Crystal, Symmetry, System, Method, Theoretical band-gap energy [eV], lab value
cubic TiNbVIr(110) surface, #216, d_slab = 13.1 Å, HSE06, 0.00, -
monoclinic Ca2CuGe2(010) surface, #12, d_slab = 4.3 Å, HSE06, 0.00, -
orthorhombic Pt4CuAl3(100) surface, #69, d_slab = 7.9 Å, HSE06, 0.00, -
cubic Pd3PtCu4, #229, -, r2SCAN, 0.00, -
tetragonal Zr2TaGe2, #127, -, HSE06, 0.00, -
rhombohedral Ni2Cu2Al3, #160, -, HSE06, 0.00, -
orthorhombic Ba5Sb4(001) surface, #64, d_slab = 18.0 Å, LDA, 0.59, -
RbTlAu2I4, I222, -, optB88-vdW, 2.89, -
orthorhombic barium zirconate, #74, -, HSE06, 4.80, "BaZrO3 (Pm-3m): band gap 4.97 eV (powder, 295 K, diffuse reflectance)"
tetragonal In2AlPSb2(100) surface, #119, d_slab = 6.6 Å, HISS+SOC, 0.75, -
trigonal AgInP2Se6, #163, -, GW (G0W0@r2SCAN), 1.61, -
orthorhombic Ru2AlP(100) surface, #63, d_slab = 6.1 Å, r2SCAN+rVV10, 0.00, -
hexagonal HfPtAl(10-10) surface, #189, d_slab = 18.4 Å, vdW-DF2, 0.00, -
monoclinic ordered In0.2Al0.8As0.4Sb0.6, #8, -, HSE12, 1.68, -
LaBi2Sb2, Cmcm, "(100) surface, 6.7 Å film", r2SCAN, 0.00, -
tetragonal YScSi, #139, -, AM05, 0.00, -
Mg5ZnO6, P-4m2, "(110) surface, 7.9 Å film", HSEsol, 3.35, -
hexagonal Sc3NiAl3Si2(10-10) surface, #189, d_slab = 17.0 Å, HISS, 0.00, -
monoclinic Sc3Se2S2, #12, -, r2SCAN, 0.00, -
Pd2AuCu2, C2/m, -, r2SCAN+SOC, 0.00, -
V5Mo3, P4/mmm, -, HSE06, 0.00, -
hexagonal LaScCu4(10-10) surface, #191, d_slab = 11.0 Å, HSE06, 0.00, -
monoclinic KTlO, #12, -, OFR2, 1.20, -
tetragonal NaBeP(100) surface, #129, d_slab = 5.6 Å, N12-SX, 1.42, -
tetragonal SrCuGaSi2(100) surface, #119, d_slab = 4.3 Å, HSE06, 0.00, -
orthorhombic MgHf2In3(100) surface, #65, d_slab = 4.2 Å, HSE06, 0.00, -
Zr2WGe2, P4/mbm, "(100) surface, 10.2 Å film", WC, 0.00, -
hexagonal YZr3(10-11) surface, #194, d_slab = 7.7 Å, r2SCAN, 0.00, -
orthorhombic ordered LaSe0.5S0.5Te2, #38, -, LDA, 0.00, -
monoclinic Cu2SiS3(010) surface, #9, d_slab = 11.0 Å, HSE06, 1.57, bulk Cu2SiS3 (Cc): band gap 2.56 eV (powder)
Hf2InN, R3m, -, HSE06, 0.00, -
CoNiCuAl3, P4mm, "(110) surface, 4.1 Å film", SOGGA, 0.00, -